Co3SeSi2S in R3m; PBEsol; density: 6.353 g/cm³; mean distance to the nearest neighbour: 2.220 Å; lattice constant a: 5.041 Å; lattice constant c: 12.26 Å; mean distance from the Si site to its first shell of neighbours: 2.511 Å
ordered Ba0.5Sr0.5TiO3 in P4/mmm; LDA+U; electron effective mass: 0.59 m_e
FeS2 in Pnnm, on the lattice of FeSe2; PBEsol; calculated smallest direct gap: 0.656 eV
HfZr2SiO8 in Pmm2; PBEsol; calculated band gap: 1.83 eV
InGa2P3 in P63mc; PBEsol; volume: 21.8 Å³/atom
molybdenum mononitride in P63/mmc, -0.8% isotropic strain within the (0001) plane; r²SCAN; density of states within about 0.2 eV of the Fermi level: 0.345 states/eV per atom; energy relative to the unstrained cell: 2.878 meV/atom; mean in-plane stress, positive in tension: -5.963 GPa
ordered In0.5Ga0.5S in P3m1; PBE+D2; calculated band gap: 0.99 eV
hexagonal tantalum diboride; PBE; volume: 9.2 Å³/atom [experimental value: volume 8.93 Å³/atom (diffraction)]
L12 CoNi3; PBEsol; volume: 10.4 Å³/atom
ordered Cd0.5Zn0.5MoO4 in P2, +0.8% isotropic strain within the (100) plane; PBEsol; calculated smallest direct gap: 2.267 eV
Si7C3 in Imm2, at 8 GPa; GFN1-xTB (tight binding); density of states within about 0.2 eV of the Fermi level: 0.249 states/eV per atom
Al5PAs4 in I-4, -4.5% biaxial strain in the (001) plane; PET-OMat-S+D3(BJ) (machine-learned potential); lowest optical phonon at the zone centre (negative if imaginary): 108.0 cm⁻¹